Compound; Symmetry; Case; Method; Remark; Top optical phonon [cm-1]; measured
SrAuAs; P63/mmc; -1.5% biaxial strain in the (10-10) plane; PBE; without LO-TO splitting; 159; -
Sc2AlPAs2; P-6m2, No. 187; -; SevenNet-l3i5 (machine-learned potential); "doubtful: it relaxed to a cell whose proportions differ from the given one's by over 8%; without LO-TO splitting"; 372; -
Cu2InAlO4; P-3m1; +3.6% uniaxial strain along [1-100]; PBE; without LO-TO splitting; 714; -
InGa5As6; P3m1, No. 156; -3% [0001] uniaxial strain, lateral dimensions fixed; GFN1-xTB (tight binding); without LO-TO splitting; 277; -
GaAlAsSb; P3m1, No. 156; uniaxially strained by +0.8% along [0001]; PBE; without LO-TO splitting; 310; -
ZnGeN2; R3m; -2% uniaxial strain along [0001]; PBEsol; without LO-TO splitting; 779; unstrained ZnGeN2 (Pna21): highest zone-centre phonon = 785.9 cm⁻¹ (single crystal, polarized micro-Raman)
orthorhombic barium titanium oxide; -; -; revPBE; without LO-TO splitting; 575; highest zone-centre phonon = 532 cm⁻¹ (Raman scattering)
Na6PBi; P-6m2; +0.75% biaxial strain in the (0001) plane; PET-OMAD-S (machine-learned potential); without LO-TO splitting; 213; -
Ga3AlAs4; I-42m, No. 121; -; GFN1-xTB (tight binding); without LO-TO splitting; 323; -
TiCo6Ge3Si3; P6mm, No. 183; -; PET-OMat-S (machine-learned potential); without LO-TO splitting; 446; -
La2Cl3I3; Amm2, No. 38; -; MACE-MPA-0+D3(BJ) (machine-learned potential); without LO-TO splitting; 223; -
magnesium tin nitride; P3m1, No. 156; -; PBE; without LO-TO splitting; 643; -